Crystal, Symmetry, System, Method, Remark, Result, experimental value
Ca₂STe, R-3m, -, PBEsol, -, polycrystalline shear modulus in the Voigt-Reuss-Hill approximation 32.17 GPa; modulus of elasticity (Hill average) 79.27 GPa; elastic stiffness constant C11 88.87 GPa; elastic stiffness constant C12 26.12 GPa; elastic stiffness constant C13 32.76 GPa, -
Rb₂HfCl₄Br₂, I4/m, -, PBEsol, doubtful, average electron effective mass 1.72 m₀, -
MgHfIrGa, F-43m, -, PBEsol+D3(BJ)-ATM, without LO-TO splitting, highest optical phonon frequency at Γ 317 cm-1, -
RbMgCsF4, I4mm, on the lattice of RbMgTlF4, HSE06+BSE, -, E_B of the lowest-lying direct exciton 1.198 eV; first bright exciton energy E_X 7.658 eV; index of refraction at 589 nm (excitons included) 1.583, -
Te3Se5O18, R3, -, PBE0, -, calculated band-gap energy 3.5 eV, -
Na₂HgBrCl₃, Amm2, -, r2SCAN, -, average distance between Cl and its 4 nearest neighbours 2.777 Å, -
GaAl4N2P3, I-4m2, -, HSE06, doubtful, hole effective mass m_h* harmonically averaged over directions 0.360 m₀, -
Y₂ZrCu₃, P-3m1, -, PET-OMat-S (machine-learned potential), -, lowest zone-centre optic mode frequency (negative when imaginary) 52.05 cm-1, -
Sn₂Si₃C₄Ge, P3m1, under uniaxial strain of +1% in the [11-20] direction, LDA+SOC, -, calculated band-gap energy 0.0 eV, -
HfZr4Ga, P4/mmm, -, optB88-vdW, doubtful: it includes the strain energy of another functional's geometry, E_form -0.1 eV/atom, -
Rb₂AuCuSe₂, C2/m, under uniaxial strain of +1% in the [001] direction, SevenNet-0 (machine-learned potential), -, atomic volume 35 Å³ per atom, -
MnP, Cmcm, -, SCAN+rVV10, -, atomic volume 11 Å³ per atom, MnP (Pnma): volume 12.34 Å³/atom (diffraction)
GaAs, -, under uniaxial strain of +1.5% in the [001] direction, PET-OMat-S (machine-learned potential), -, strain-induced change in total energy 1.330 meV/atom; σ_uniaxial (tensile > 0) 1.149 GPa, -
Ta₃Ir₅, Amm2, P = 3 GPa, r2SCAN+SOC, -, mean density of states in a window of roughly ±0.2 eV centred on E_F 0.498 states/eV per atom, -
In₃Ga₄PAs₆, Cm, -, HISS, -, atomic volume 24 Å³ per atom, -
Na3Ti2CoO6, C2/m, -, r2SCAN, -, maximum local spin moment 2.140 μB; enthalpy of mixing ΔH_mix from the R-3m end members NaCoO₂ and NaTiO₂ -156.4 meV/atom, -
NiCu3, Cmmm, -, EAM (force field), -, E − E(I4/mmm) -0.070 meV/atom, -
2H-NbS2, P63/mmc, +6.75% shear strain between [1-100] and [0001], rev-vdW-DF2, -, lowest zone-centre optic mode frequency (negative when imaginary) 24.08 cm-1, -
1T-PtS₂, -, +3.38% shear deformation between [1-100] and [0001], LDA, doubtful: it relaxed to a cell whose proportions differ from the given one's by over 8%, lowest zone-centre optic mode frequency (negative when imaginary) 294.9 cm-1, -
Al₂Te₂S, P1, -, r2SCAN+D3(BJ), -, average high-frequency dielectric constant 6.562; orientationally averaged refractive index in the long-wavelength limit 2.562, -
MgCd₃S₃Se, Cm, -, r2SCAN, -, total (electronic + ionic) dielectric constant 8, -
Sr₃VAsO₈, R3m, -, r2SCAN+D3(BJ)-ATM, -, Γ-point frequency of the computational cell's topmost phonon branch 902.4 cm-1, -
CsLiSe, P-6m2, -, PBEsol, -, "lowest zone-centre optic mode frequency (negative when imaginary) 74.91 cm-1; average high-frequency dielectric constant 4.289; average κ_L at 300 K 1.756 W/m·K; basal-plane (⊥ c) lattice thermal conductivity at T = 300 K 1.966 W/m·K; κ_L along the c axis at 300 K 1.337 W/m·K; isotopically pure lattice thermal conductivity κ_pure at 300 K, averaged over x, y and z 1.782 W/m·K", -
Sr2BiSbO6, R-3, at 2 GPa, r2SCAN, without LO-TO splitting, highest optical phonon frequency at Γ 697 cm-1, -
MgAgZn, P-6m2, -, PBEsol, without LO-TO splitting, highest optical phonon frequency at Γ 205 cm-1, -
CdIn₂GeAs₄, I-42m, -, r2SCAN, -, polycrystalline shear modulus in the Voigt-Reuss-Hill approximation 29.53 GPa; modulus of elasticity (Hill average) 75.88 GPa; elastic stiffness constant C11 86.46 GPa; elastic stiffness constant C12 44.69 GPa; elastic stiffness constant C13 46.37 GPa; elastic stiffness constant C33 81.23 GPa, -
MnPt₅, Cmmm, -, PBEsol, -, E_form -0.2 eV/atom, -
Ba₃PbZr₂O₉, P-3m1, -, r2SCAN, doubtful, hole effective mass m_h* harmonically averaged over directions 1.258 m₀, -
LaZr₂Zn, P4/mmm, -, PBEsol, -, atomic volume 22 Å³ per atom, -
Li3NbSeTe3, R3m, -, PBEsol, -, lowest zone-centre optic mode frequency (negative when imaginary) -44.84 cm-1, -
BaHOAt, C2/m, -, PBEsol, -, average electron effective mass 0.27 m₀, -
Sr₂CuInO₃Te, P4/nmm, -, HSE06, -, atomic volume 18 Å³ per atom, -